Task: estimate the GLLB-SC result for a layered hexagonal AlN(10-10) slab (film thickness 8.6 Å).
Answer: calculated E_g^dir 3.736 eV
When AlN (F-43m) is measured, the smallest direct gap is 5.93 eV (film, spectroscopic ellipsometry).